| crystal | space group | case | method | computed VBM–CBM gap [eV] | observed |
|---|---|---|---|---|---|
| Ca2TiSnO6 | No. 123 | - | GGA-PBEsol | 1.72 | - |
| PbSnSTe | No. 12 | - | HSE06@PBE | 0.44 | - |
| SnSi3Ge4 | No. 121 | [001]–[110] shear strain: +3.6% | HSE06@PBE | 0.73 | - |
| CaMg2Bi2 | P-3m1 | +0.5% uniaxial strain along [1-100] | GGA-PBEsol | 0.48 | - |
| antifluorite K2Se | - | +3% (001) biaxial strain | HSE06@PBE | 2.89 | - |
| LuNbSe4 | No. 187 | (0001) plane strained biaxially by +1%, remaining dimensions unchanged | PBE+rVV10L | 0.00 | - |
| InGaAl2O6 | No. 8 | [001]–[010] shear strain: +1.5% | r²SCAN | 2.81 | - |
| LaCu3Pt2 | No. 191 | - | GGA-PBE | 0.00 | - |
| BaZrO3 | No. 140 | - | HSE06@PBE | 5.14 | BaZrO3 (cubic perovskite, Pm-3m): band gap 5.3 eV |
| NiAs-type MgS | No. 194 | - | AM05 | 3.39 | - |
| Ba2ZrSnO6 | P4/mmm | - | GGA-PBE | 2.07 | BaZr0.5Sn0.5O3 (alloy, Pm-3m): band gap 4.2 eV (UV-vis diffuse reflectance at room temperature) |
| NbWS2Se2 | No. 187 | (0001) plane strained biaxially by +2%, remaining dimensions unchanged | LDA (VWN) | 0.00 | - |
| In2GaN2As | P3m1 | +1% uniaxial strain along [0001] | PBE+D3 | 0.00 | - |
| Sc3Si2N3O4 | No. 119 | - | PBE0 | 3.38 | - |
| HfZrN2 | No. 12 | - | HSEsol | 0.00 | - |
| Ba3HfTi2O9 | No. 99 | - | vdW-DF | 1.84 | - |